DFT results

With B3LYP, we obtain for pyrope (Mg3Al2Si3O12) an elastic stiffness coefficient c33 of 274 GPa, an elastic stiffness coefficient c44 of 77.3 GPa and an elastic stiffness coefficient c66 of 77.3 GPa. When it is measured, the C44 is 91.6 GPa (garnet, Brillouin scattering). Calculations on KFeO2 [Pbca] with BLYP yield a unit-cell parameter a of 5.757 Å, a b lattice parameter of 11.498 Å and a unit-cell edge length c of 16.040 Å. As measured, it has a = 5.6, b = 11.26, c = 15.941 Å (320 K, neutron powder diffraction, on the paper's own axes). Calculations on Rb2In2(Te4O10)(TeO3)2 [P-1] with HSE06, corrected for spin-orbit coupling yield a formation enthalpy of -1.2 eV per atom. With G0W0@r²SCAN, we obtain for rhombohedral CsGeBr3 [R3m] (on the r2SCAN+rVV10 structure) a theoretical direct band gap of 2.20 eV. Calculations on YInO3 [P63cm] with DFT (PBEsol) yield a unit-cell parameter a of 6.270 Å and a unit-cell edge length c of 12.221 Å. When it is measured, a = 6.26, c = 12.249 Å (hexagonal YMnO3 type). Calculations on columbite cobalt(II) niobate with PBE+U (remark: of the electrons alone, at long wavelengths) yield an optical refractive index of 2.40 and an optical anisotropy Δn of 0.143. Calculations on vanadium trichloride (VCl3) [R-3] with PBE0 yield a unit-cell parameter a of 6.145 Å and a unit-cell edge length c of 20.218 Å. Experimentally, it has a = 6.01 Å (FeCl3 type, X-ray powder diffraction). With DFT (r2SCAN), we obtain for β-gallium monosulfide [P6_3/mmc] (on the r2SCAN+D4 structure) (remark: of the electrons alone, at long wavelengths) an optical refractive index of 2.41 and an optical anisotropy Δn of 0.333. In experiments on it, the refractive index is 2.715 (at 633 nm). With AM05, we obtain for half-Heusler TiNiSn [F-43m] a V/N of 17 Å3/atom. In experiments on it, the volume is 17.47 Å³/atom (diffraction). With revTPSS, we obtain for 1T-nickel ditelluride [P-3m1] a spin moment at the Ni site of 0.00 μ_B. With hybrid DFT (HSE06), we obtain for half-Heusler HfPtSn a theoretical energy band gap of 1.2 eV. Calculations on γ-CuI [F-43m] with DFT (PBE) yield a unit-cell parameter a of 6.075 Å. As measured, CuI (F-43m) has a = 6.04 Å (cF8).